First-principles data

1. Sn5Se7 (space group C2/m): r²SCAN+rVV10 (remark: without scattering by electrons) lattice contribution to the thermal conductivity along a at 300 K (Boltzmann transport, r2SCAN functional) 0.66 W/(m·K), b-axis lattice thermal conductivity at 300 K from the Boltzmann transport equation with r2SCAN 1.76 W/(m·K), κ_ph ∥ c (300 K, BTE, r2SCAN) 0.49 W/(m·K), average LTC at 300 K excluding isotope scattering, from r2SCAN Boltzmann transport calculations 0.98 W/(m·K), lattice thermal conductivity along the most conductive direction at 300 K (BTE, r2SCAN) 1.76 W/(m·K)
2. Sr₂CaP₂ (space group #36): r²SCAN+rVV10 lattice contribution to the thermal conductivity along a at 300 K (Boltzmann transport, r2SCAN functional) 2.34 W/(m·K), b-axis lattice thermal conductivity at 300 K from the Boltzmann transport equation with r2SCAN 1.74 W/(m·K), κ_ph ∥ c (300 K, BTE, r2SCAN) 1.79 W/(m·K), mean free path above which phonons carry half of the heat at 300 K (Boltzmann transport, r²SCAN) 40.5 nm, average LTC at 300 K excluding isotope scattering, from r2SCAN Boltzmann transport calculations 1.96 W/(m·K), Γ_4ph/Γ_total of heat-carrying phonons at 300 K (r2SCAN, BTE) 5.0 %
3. Li₂GeO₃ (space group #15): DFT-r2SCAN lattice contribution to the thermal conductivity along a at 300 K (Boltzmann transport, r2SCAN functional) 7.14 W/(m·K), b-axis lattice thermal conductivity at 300 K from the Boltzmann transport equation with r2SCAN 7.36 W/(m·K), κ_ph ∥ c (300 K, BTE, r2SCAN) 4.45 W/(m·K), mean free path above which phonons carry half of the heat at 300 K (Boltzmann transport, r²SCAN) 20.6 nm, average LTC at 300 K excluding isotope scattering, from r2SCAN Boltzmann transport calculations 6.37 W/(m·K), Γ_4ph/Γ_total of heat-carrying phonons at 300 K (r2SCAN, BTE) 13.6 %
4. HgCd3Te4 (space group P-43m): r²SCAN+rVV10 lattice contribution to the thermal conductivity along a at 300 K (Boltzmann transport, r2SCAN functional) 1.31 W/(m·K), b-axis lattice thermal conductivity at 300 K from the Boltzmann transport equation with r2SCAN 1.31 W/(m·K), κ_ph ∥ c (300 K, BTE, r2SCAN) 1.31 W/(m·K), mean free path above which phonons carry half of the heat at 300 K (Boltzmann transport, r²SCAN) 14.9 nm, average LTC at 300 K excluding isotope scattering, from r2SCAN Boltzmann transport calculations 1.31 W/(m·K), Γ_4ph/Γ_total of heat-carrying phonons at 300 K (r2SCAN, BTE) 36.1 %
5. 4H-SnS₂ (space group #186): r²SCAN+rVV10 lattice contribution to the thermal conductivity along a at 300 K (Boltzmann transport, r2SCAN functional) 16.00 W/(m·K), b-axis lattice thermal conductivity at 300 K from the Boltzmann transport equation with r2SCAN 16.00 W/(m·K), κ_ph ∥ c (300 K, BTE, r2SCAN) 1.87 W/(m·K), mean free path above which phonons carry half of the heat at 300 K (Boltzmann transport, r²SCAN) 63.6 nm, average LTC at 300 K excluding isotope scattering, from r2SCAN Boltzmann transport calculations 11.51 W/(m·K), Γ_4ph/Γ_total of heat-carrying phonons at 300 K (r2SCAN, BTE) 4.3 %; vs experimental value: SnS2 (P-3m1): thermal conductivity = 3.45 W/(m K) (nanostructure, 16 nm, in the basal plane, 295 K, microfabricated thermoelectric measurement platform)
6. AgAlGeTe₄ (space group #82): r²SCAN+rVV10 lattice contribution to the thermal conductivity along a at 300 K (Boltzmann transport, r2SCAN functional) 2.48 W/(m·K), b-axis lattice thermal conductivity at 300 K from the Boltzmann transport equation with r2SCAN 2.48 W/(m·K), κ_ph ∥ c (300 K, BTE, r2SCAN) 2.50 W/(m·K), mean free path above which phonons carry half of the heat at 300 K (Boltzmann transport, r²SCAN) 65.4 nm, average LTC at 300 K excluding isotope scattering, from r2SCAN Boltzmann transport calculations 2.51 W/(m·K), Γ_4ph/Γ_total of heat-carrying phonons at 300 K (r2SCAN, BTE) 13.0 %
7. defect chalcopyrite ZnGa₂Te₄: DFT-r2SCAN lattice contribution to the thermal conductivity along a at 300 K (Boltzmann transport, r2SCAN functional) 5.43 W/(m·K), b-axis lattice thermal conductivity at 300 K from the Boltzmann transport equation with r2SCAN 5.43 W/(m·K), κ_ph ∥ c (300 K, BTE, r2SCAN) 6.28 W/(m·K), mean free path above which phonons carry half of the heat at 300 K (Boltzmann transport, r²SCAN) 99.3 nm, average LTC at 300 K excluding isotope scattering, from r2SCAN Boltzmann transport calculations 5.85 W/(m·K), Γ_4ph/Γ_total of heat-carrying phonons at 300 K (r2SCAN, BTE) 8.0 %
8. La₂MgPdO₆ (space group #14): DFT-r2SCAN lattice contribution to the thermal conductivity along a at 300 K (Boltzmann transport, r2SCAN functional) 5.04 W/(m·K), b-axis lattice thermal conductivity at 300 K from the Boltzmann transport equation with r2SCAN 4.14 W/(m·K), κ_ph ∥ c (300 K, BTE, r2SCAN) 5.02 W/(m·K), mean free path above which phonons carry half of the heat at 300 K (Boltzmann transport, r²SCAN) 58.0 nm, average LTC at 300 K excluding isotope scattering, from r2SCAN Boltzmann transport calculations 4.68 W/(m·K), Γ_4ph/Γ_total of heat-carrying phonons at 300 K (r2SCAN, BTE) 5.4 %
9. Ag₂GaAlS₄ (space group #82): DFT-r2SCAN lattice contribution to the thermal conductivity along a at 300 K (Boltzmann transport, r2SCAN functional) 1.04 W/(m·K), b-axis lattice thermal conductivity at 300 K from the Boltzmann transport equation with r2SCAN 1.04 W/(m·K), κ_ph ∥ c (300 K, BTE, r2SCAN) 0.82 W/(m·K), mean free path above which phonons carry half of the heat at 300 K (Boltzmann transport, r²SCAN) 14.6 nm, average LTC at 300 K excluding isotope scattering, from r2SCAN Boltzmann transport calculations 0.97 W/(m·K), Γ_4ph/Γ_total of heat-carrying phonons at 300 K (r2SCAN, BTE) 32.7 %
10. PdSeS (space group #19): r²SCAN+rVV10 lattice contribution to the thermal conductivity along a at 300 K (Boltzmann transport, r2SCAN functional) 16.67 W/(m·K), b-axis lattice thermal conductivity at 300 K from the Boltzmann transport equation with r2SCAN 19.69 W/(m·K), κ_ph ∥ c (300 K, BTE, r2SCAN) 2.13 W/(m·K), mean free path above which phonons carry half of the heat at 300 K (Boltzmann transport, r²SCAN) 78.1 nm, average LTC at 300 K excluding isotope scattering, from r2SCAN Boltzmann transport calculations 13.34 W/(m·K), Γ_4ph/Γ_total of heat-carrying phonons at 300 K (r2SCAN, BTE) 10.6 %
11. thiospinel MnSc₂S₄: DFT-r2SCAN (remark: without scattering by spins) lattice contribution to the thermal conductivity along a at 300 K (Boltzmann transport, r2SCAN functional) 8.96 W/(m·K), b-axis lattice thermal conductivity at 300 K from the Boltzmann transport equation with r2SCAN 8.96 W/(m·K), κ_ph ∥ c (300 K, BTE, r2SCAN) 8.96 W/(m·K), average LTC at 300 K excluding isotope scattering, from r2SCAN Boltzmann transport calculations 8.99 W/(m·K), lattice thermal conductivity along the most conductive direction at 300 K (BTE, r2SCAN) 8.96 W/(m·K)
12. ZnSiAs₂ (space group #115): r²SCAN+rVV10 lattice contribution to the thermal conductivity along a at 300 K (Boltzmann transport, r2SCAN functional) 32.66 W/(m·K), b-axis lattice thermal conductivity at 300 K from the Boltzmann transport equation with r2SCAN 32.66 W/(m·K), κ_ph ∥ c (300 K, BTE, r2SCAN) 23.48 W/(m·K), mean free path above which phonons carry half of the heat at 300 K (Boltzmann transport, r²SCAN) 175.7 nm, average LTC at 300 K excluding isotope scattering, from r2SCAN Boltzmann transport calculations 31.25 W/(m·K), Γ_4ph/Γ_total of heat-carrying phonons at 300 K (r2SCAN, BTE) 11.0 %; vs experimental value: ZnSiAs2 (I-42d): thermal conductivity = 14 W/(m K) (300 K)
13. Ga₂SiO₅ (space group #58): DFT-r2SCAN lattice contribution to the thermal conductivity along a at 300 K (Boltzmann transport, r2SCAN functional) 3.82 W/(m·K), b-axis lattice thermal conductivity at 300 K from the Boltzmann transport equation with r2SCAN 5.90 W/(m·K), κ_ph ∥ c (300 K, BTE, r2SCAN) 6.55 W/(m·K), mean free path above which phonons carry half of the heat at 300 K (Boltzmann transport, r²SCAN) 49.8 nm, average LTC at 300 K excluding isotope scattering, from r2SCAN Boltzmann transport calculations 5.46 W/(m·K), Γ_4ph/Γ_total of heat-carrying phonons at 300 K (r2SCAN, BTE) 12.0 %
14. Ca₅CrN₅ (space group #12): r²SCAN+rVV10 lattice contribution to the thermal conductivity along a at 300 K (Boltzmann transport, r2SCAN functional) 4.19 W/(m·K), b-axis lattice thermal conductivity at 300 K from the Boltzmann transport equation with r2SCAN 4.42 W/(m·K), κ_ph ∥ c (300 K, BTE, r2SCAN) 2.73 W/(m·K), mean free path above which phonons carry half of the heat at 300 K (Boltzmann transport, r²SCAN) 40.2 nm, average LTC at 300 K excluding isotope scattering, from r2SCAN Boltzmann transport calculations 3.85 W/(m·K), Γ_4ph/Γ_total of heat-carrying phonons at 300 K (r2SCAN, BTE) 5.7 %
15. OsSbSe (space group #14): DFT-r2SCAN lattice contribution to the thermal conductivity along a at 300 K (Boltzmann transport, r2SCAN functional) 21.68 W/(m·K), b-axis lattice thermal conductivity at 300 K from the Boltzmann transport equation with r2SCAN 19.32 W/(m·K), κ_ph ∥ c (300 K, BTE, r2SCAN) 21.35 W/(m·K), mean free path above which phonons carry half of the heat at 300 K (Boltzmann transport, r²SCAN) 84.9 nm, average LTC at 300 K excluding isotope scattering, from r2SCAN Boltzmann transport calculations 21.93 W/(m·K), Γ_4ph/Γ_total of heat-carrying phonons at 300 K (r2SCAN, BTE) 2.3 %
16. ZnMnAl4Se8 (space group P-4): r²SCAN+rVV10 (remark: without scattering by spins) lattice contribution to the thermal conductivity along a at 300 K (Boltzmann transport, r2SCAN functional) 6.48 W/(m·K), b-axis lattice thermal conductivity at 300 K from the Boltzmann transport equation with r2SCAN 6.48 W/(m·K), κ_ph ∥ c (300 K, BTE, r2SCAN) 7.45 W/(m·K), average LTC at 300 K excluding isotope scattering, from r2SCAN Boltzmann transport calculations 6.98 W/(m·K), lattice thermal conductivity along the most conductive direction at 300 K (BTE, r2SCAN) 7.45 W/(m·K)
17. InGaAl₂O₆ (space group #15): DFT-r2SCAN lattice contribution to the thermal conductivity along a at 300 K (Boltzmann transport, r2SCAN functional) 5.82 W/(m·K), b-axis lattice thermal conductivity at 300 K from the Boltzmann transport equation with r2SCAN 5.42 W/(m·K), κ_ph ∥ c (300 K, BTE, r2SCAN) 7.47 W/(m·K), mean free path above which phonons carry half of the heat at 300 K (Boltzmann transport, r²SCAN) 48.5 nm, average LTC at 300 K excluding isotope scattering, from r2SCAN Boltzmann transport calculations 6.33 W/(m·K), Γ_4ph/Γ_total of heat-carrying phonons at 300 K (r2SCAN, BTE) 5.7 %
18. Cu₂ZnIn₂S₅ (space group #8): DFT-r2SCAN lattice contribution to the thermal conductivity along a at 300 K (Boltzmann transport, r2SCAN functional) 8.00 W/(m·K), b-axis lattice thermal conductivity at 300 K from the Boltzmann transport equation with r2SCAN 8.69 W/(m·K), κ_ph ∥ c (300 K, BTE, r2SCAN) 7.86 W/(m·K), mean free path above which phonons carry half of the heat at 300 K (Boltzmann transport, r²SCAN) 180.8 nm, average LTC at 300 K excluding isotope scattering, from r2SCAN Boltzmann transport calculations 8.21 W/(m·K), Γ_4ph/Γ_total of heat-carrying phonons at 300 K (r2SCAN, BTE) 19.3 %
19. Ca3SnTe4 (space group P4/mmm): DFT-r2SCAN lattice contribution to the thermal conductivity along a at 300 K (Boltzmann transport, r2SCAN functional) 2.65 W/(m·K), b-axis lattice thermal conductivity at 300 K from the Boltzmann transport equation with r2SCAN 2.65 W/(m·K), κ_ph ∥ c (300 K, BTE, r2SCAN) 1.29 W/(m·K), mean free path above which phonons carry half of the heat at 300 K (Boltzmann transport, r²SCAN) 8.2 nm, average LTC at 300 K excluding isotope scattering, from r2SCAN Boltzmann transport calculations 2.23 W/(m·K), Γ_4ph/Γ_total of heat-carrying phonons at 300 K (r2SCAN, BTE) 27.6 %
20. NaCaAsO₄ (space group #62): DFT-r2SCAN lattice contribution to the thermal conductivity along a at 300 K (Boltzmann transport, r2SCAN functional) 3.12 W/(m·K), b-axis lattice thermal conductivity at 300 K from the Boltzmann transport equation with r2SCAN 4.17 W/(m·K), κ_ph ∥ c (300 K, BTE, r2SCAN) 3.79 W/(m·K), mean free path above which phonons carry half of the heat at 300 K (Boltzmann transport, r²SCAN) 23.2 nm, average LTC at 300 K excluding isotope scattering, from r2SCAN Boltzmann transport calculations 3.71 W/(m·K), Γ_4ph/Γ_total of heat-carrying phonons at 300 K (r2SCAN, BTE) 7.4 %
21. MgSnP₂ (space group #122): r²SCAN+rVV10 lattice contribution to the thermal conductivity along a at 300 K (Boltzmann transport, r2SCAN functional) 17.92 W/(m·K), b-axis lattice thermal conductivity at 300 K from the Boltzmann transport equation with r2SCAN 17.92 W/(m·K), κ_ph ∥ c (300 K, BTE, r2SCAN) 20.27 W/(m·K), mean free path above which phonons carry half of the heat at 300 K (Boltzmann transport, r²SCAN) 240.9 nm, average LTC at 300 K excluding isotope scattering, from r2SCAN Boltzmann transport calculations 19.73 W/(m·K), Γ_4ph/Γ_total of heat-carrying phonons at 300 K (r2SCAN, BTE) 8.0 %
22. Rb₂Zn₅As₄ (space group #63): r²SCAN+rVV10 lattice contribution to the thermal conductivity along a at 300 K (Boltzmann transport, r2SCAN functional) 1.88 W/(m·K), b-axis lattice thermal conductivity at 300 K from the Boltzmann transport equation with r2SCAN 1.33 W/(m·K), κ_ph ∥ c (300 K, BTE, r2SCAN) 1.86 W/(m·K), mean free path above which phonons carry half of the heat at 300 K (Boltzmann transport, r²SCAN) 27.7 nm, average LTC at 300 K excluding isotope scattering, from r2SCAN Boltzmann transport calculations 1.70 W/(m·K), Γ_4ph/Γ_total of heat-carrying phonons at 300 K (r2SCAN, BTE) 6.8 %
23. CuZn2AlTe4 (space group I-42m): r²SCAN+rVV10 lattice contribution to the thermal conductivity along a at 300 K (Boltzmann transport, r2SCAN functional) 12.64 W/(m·K), b-axis lattice thermal conductivity at 300 K from the Boltzmann transport equation with r2SCAN 12.64 W/(m·K), κ_ph ∥ c (300 K, BTE, r2SCAN) 12.28 W/(m·K), mean free path above which phonons carry half of the heat at 300 K (Boltzmann transport, r²SCAN) 223.5 nm, average LTC at 300 K excluding isotope scattering, from r2SCAN Boltzmann transport calculations 12.86 W/(m·K), Γ_4ph/Γ_total of heat-carrying phonons at 300 K (r2SCAN, BTE) 16.3 %
24. AgAlTe2 (space group I-42d): DFT-r2SCAN lattice contribution to the thermal conductivity along a at 300 K (Boltzmann transport, r2SCAN functional) 1.68 W/(m·K), b-axis lattice thermal conductivity at 300 K from the Boltzmann transport equation with r2SCAN 1.68 W/(m·K), κ_ph ∥ c (300 K, BTE, r2SCAN) 1.58 W/(m·K), mean free path above which phonons carry half of the heat at 300 K (Boltzmann transport, r²SCAN) 67.9 nm, average LTC at 300 K excluding isotope scattering, from r2SCAN Boltzmann transport calculations 1.65 W/(m·K), Γ_4ph/Γ_total of heat-carrying phonons at 300 K (r2SCAN, BTE) 23.0 %
25. La₄Pt₂I₃ (space group #164): r²SCAN+rVV10 (remark: without scattering by electrons; metallic, and in good metals electrons carry most of the heat; the lattice part leaves out scattering by electrons, so may be too high) lattice contribution to the thermal conductivity along a at 300 K (Boltzmann transport, r2SCAN functional) 2.09 W/(m·K), b-axis lattice thermal conductivity at 300 K from the Boltzmann transport equation with r2SCAN 2.09 W/(m·K), κ_ph ∥ c (300 K, BTE, r2SCAN) 0.35 W/(m·K), average LTC at 300 K excluding isotope scattering, from r2SCAN Boltzmann transport calculations 1.51 W/(m·K), lattice thermal conductivity along the most conductive direction at 300 K (BTE, r2SCAN) 2.09 W/(m·K)
26. Bi4O7 (space group P-1): r²SCAN+rVV10 lattice contribution to the thermal conductivity along a at 300 K (Boltzmann transport, r2SCAN functional) 1.31 W/(m·K), b-axis lattice thermal conductivity at 300 K from the Boltzmann transport equation with r2SCAN 1.07 W/(m·K), κ_ph ∥ c (300 K, BTE, r2SCAN) 1.65 W/(m·K), mean free path above which phonons carry half of the heat at 300 K (Boltzmann transport, r²SCAN) 11.9 nm, average LTC at 300 K excluding isotope scattering, from r2SCAN Boltzmann transport calculations 1.34 W/(m·K), Γ_4ph/Γ_total of heat-carrying phonons at 300 K (r2SCAN, BTE) 19.3 %
27. Rh₂Sn₃S₃ (space group #148): r²SCAN+rVV10 lattice contribution to the thermal conductivity along a at 300 K (Boltzmann transport, r2SCAN functional) 9.56 W/(m·K), b-axis lattice thermal conductivity at 300 K from the Boltzmann transport equation with r2SCAN 9.56 W/(m·K), κ_ph ∥ c (300 K, BTE, r2SCAN) 10.83 W/(m·K), mean free path above which phonons carry half of the heat at 300 K (Boltzmann transport, r²SCAN) 218.3 nm, average LTC at 300 K excluding isotope scattering, from r2SCAN Boltzmann transport calculations 10.16 W/(m·K), Γ_4ph/Γ_total of heat-carrying phonons at 300 K (r2SCAN, BTE) 2.9 %
28. LaLuO3 (space group Pnma): DFT-r2SCAN lattice contribution to the thermal conductivity along a at 300 K (Boltzmann transport, r2SCAN functional) 2.81 W/(m·K), b-axis lattice thermal conductivity at 300 K from the Boltzmann transport equation with r2SCAN 2.87 W/(m·K), κ_ph ∥ c (300 K, BTE, r2SCAN) 2.76 W/(m·K), mean free path above which phonons carry half of the heat at 300 K (Boltzmann transport, r²SCAN) 38.5 nm, average LTC at 300 K excluding isotope scattering, from r2SCAN Boltzmann transport calculations 2.82 W/(m·K), Γ_4ph/Γ_total of heat-carrying phonons at 300 K (r2SCAN, BTE) 19.1 %
29. In₂(CN₂)₃ (space group #167): DFT-r2SCAN lattice contribution to the thermal conductivity along a at 300 K (Boltzmann transport, r2SCAN functional) 3.34 W/(m·K), b-axis lattice thermal conductivity at 300 K from the Boltzmann transport equation with r2SCAN 3.34 W/(m·K), κ_ph ∥ c (300 K, BTE, r2SCAN) 6.67 W/(m·K), mean free path above which phonons carry half of the heat at 300 K (Boltzmann transport, r²SCAN) 22.4 nm, average LTC at 300 K excluding isotope scattering, from r2SCAN Boltzmann transport calculations 4.45 W/(m·K), Γ_4ph/Γ_total of heat-carrying phonons at 300 K (r2SCAN, BTE) 33.3 %
30. Cu2HgSiTe4 (space group I-42m): r²SCAN+rVV10 lattice contribution to the thermal conductivity along a at 300 K (Boltzmann transport, r2SCAN functional) 2.80 W/(m·K), b-axis lattice thermal conductivity at 300 K from the Boltzmann transport equation with r2SCAN 2.80 W/(m·K), κ_ph ∥ c (300 K, BTE, r2SCAN) 2.16 W/(m·K), mean free path above which phonons carry half of the heat at 300 K (Boltzmann transport, r²SCAN) 75.0 nm, average LTC at 300 K excluding isotope scattering, from r2SCAN Boltzmann transport calculations 2.61 W/(m·K), Γ_4ph/Γ_total of heat-carrying phonons at 300 K (r2SCAN, BTE) 22.6 %
31. MgMoN₂ (space group #194): DFT-r2SCAN lattice contribution to the thermal conductivity along a at 300 K (Boltzmann transport, r2SCAN functional) 67.25 W/(m·K), b-axis lattice thermal conductivity at 300 K from the Boltzmann transport equation with r2SCAN 67.25 W/(m·K), κ_ph ∥ c (300 K, BTE, r2SCAN) 30.50 W/(m·K), mean free path above which phonons carry half of the heat at 300 K (Boltzmann transport, r²SCAN) 84.1 nm, average LTC at 300 K excluding isotope scattering, from r2SCAN Boltzmann transport calculations 67.14 W/(m·K), Γ_4ph/Γ_total of heat-carrying phonons at 300 K (r2SCAN, BTE) 1.7 %
32. corundum-type Ga₂O₃: DFT-r2SCAN lattice contribution to the thermal conductivity along a at 300 K (Boltzmann transport, r2SCAN functional) 14.20 W/(m·K), b-axis lattice thermal conductivity at 300 K from the Boltzmann transport equation with r2SCAN 14.20 W/(m·K), κ_ph ∥ c (300 K, BTE, r2SCAN) 16.97 W/(m·K), mean free path above which phonons carry half of the heat at 300 K (Boltzmann transport, r²SCAN) 60.3 nm, average LTC at 300 K excluding isotope scattering, from r2SCAN Boltzmann transport calculations 15.24 W/(m·K), Γ_4ph/Γ_total of heat-carrying phonons at 300 K (r2SCAN, BTE) 5.0 %; vs experimental value: Ga2O3 (β, C2/m): thermal conductivity = 21 W/(m K), thermal conductivity = 0.2 W/(cm K)